DFT results

crystal	symmetry	system	theory	remark	result	expt.
ZnGaAlSe₄	I4̄, tetragonal	-	r2SCAN	-	cell length a 5.568 angstrom; lattice constant c 10.94 angstrom; crystal density 4.683 g/cm³; average nearest-neighbour interatomic distance 2.415 angstrom; minimum first-shell coordination distance d_min of Al 2.404 angstrom; maximum first-shell Al–neighbour separation r_max 2.404 angstrom	-
In₂AlP₂As	P3m1, trigonal	-	PBE	-	electron band mass 0.07 m₀	-
VBC	P-6m2	+1.2% biaxial strain in the (11-20) plane	LDA	-	density of states within about 0.2 eV of the Fermi energy 0.627 states/eV per atom; Fermi velocity averaged over the Fermi surface 4.207 10⁵ m/s; strain energy 2.147 meV/atom; avg. in-plane stress (+ = tension) 5.081 GPa	-
rock-salt SnP	Fm-3m	-	AM05	-	density of states within about 0.2 eV of the Fermi energy 0.312 states/eV per atom; Fermi velocity averaged over the Fermi surface 14.34 10⁵ m/s	-
BiSbS3	-	sheet, -1.5% uniaxial strain in its plane, at right angles to a shortest lattice vector	PBE	-	strain energy 1.378 meV/atom; uniaxial stress (tension positive) -1.058 N/m	-
BaMgTe4	P21/c	-	PET-OMAD-S (machine-learned potential)	without LO-TO splitting	ω_max(Γ) 240 1/cm	-
Cu2AuAg	Pmm2	-0.5% biaxial strain in the (001) plane	PBE+D3	-	density of states within about 0.2 eV of the Fermi energy 0.280 states/eV per atom	-
Hf₂S₃O	P2₁, monoclinic	-2.4% biaxial strain parallel to (100), zero out-of-plane strain	PBE	-	computed minimum direct band gap 1.557 eV	-
Zn₄Sn₂SiGeN₈	P1, triclinic	-1% (001) biaxial strain	SevenNet-0 (machine-learned potential)	-	strain energy 2.084 meV/atom; avg. in-plane stress (+ = tension) -2.672 GPa	-
CsFeNiF₅	Imma, orthorhombic	-	PBE+U	-	net magnetization 0.25 Bohr magnetons per atom	-
wurtzite GaP	P63mc	-	PET-MAD-S 1.6+D3(BJ) (machine-learned potential)	-	mean atomic volume 19.9 A^3/atom	GaP (F-43m): volume 20.24 Å³/atom (diffraction)
Hf4TaC5	I4/mmm	-	WC	-	density of states within about 0.2 eV of the Fermi energy 0.185 states/eV per atom	-
W4S3Se4Te	Cm	-1.6% uniaxial strain along [010]	PBE0@PBE	-	computed band-gap energy 2.04 eV	-
GeSi2N4	Cc	-	HSE06@PBE	-	computed minimum direct band gap 4.834 eV	-
orthorhombic tridymite (SiO₂)	C222₁, orthorhombic	uniaxial strain ε = +1.6% along [100]	HSE06	-	computed band-gap energy 7.27 eV	unstrained SiO2 (α-quartz, P3121): band gap 8.9 eV
PbF₄	I4/mmm, tetragonal	-	PBE+D3(BJ)	-	crystal density 6.118 g/cm³; average nearest-neighbour interatomic distance 2.068 angstrom; cell length a 4.351 angstrom; average Pb-site bond length (6 nearest neighbors) 2.116 angstrom	density 6.7 g/cm³ (tetragonal, 298 K), a = 4.247, c = 8.03 Å (SnF4 type)
TiGaO3	R3c	-	SevenNet-l3i5 (machine-learned potential)	-	mean atomic volume 10.6 A^3/atom	-
CaCO₃	Pnma, orthorhombic	+0.8% (001) biaxial strain	LDA	-	electron band mass 1.32 m₀	-
ZrSi₃O₈	P2/m, monoclinic	-	SevenNet-l3i5 (machine-learned potential)	-	mean atomic volume 9.2 A^3/atom	-
TaNbSe₅	I4mm, tetragonal	-	SevenNet-0 (machine-learned potential)	without LO-TO splitting	ω_max(Γ) 303 1/cm	-
CsPbI₂Br perovskite	P4/mmm, tetragonal	-	HSE06@PBE	-	computed band-gap energy 1.94 eV	-
Al₃P₂As	Imm2, orthorhombic	-	r2SCAN	doubtful: it includes the strain energy of another functional's geometry	E_form -0.71 eV per atom	-
Mn₃GeC	Pm3̄m, cubic	-	MACE-MPA-0 (machine-learned potential)	-	mean atomic volume 11.5 A^3/atom	Mn3GeC (I4/mcm): volume 11.68 Å³/atom (diffraction)
Fe₂Ni	I4/mmm, tetragonal	+1.6% biaxial strain parallel to (001), zero out-of-plane strain	PBE	-	density of states within about 0.2 eV of the Fermi energy 0.828 states/eV per atom; Fermi velocity averaged over the Fermi surface 3.479 10⁵ m/s; spin polarisation near the Fermi level -53.51 %; maximum spin magnetic moment on a single atom 2.614 μ_B; strain energy 6.074 meV/atom; avg. in-plane stress (+ = tension) 5.536 GPa	-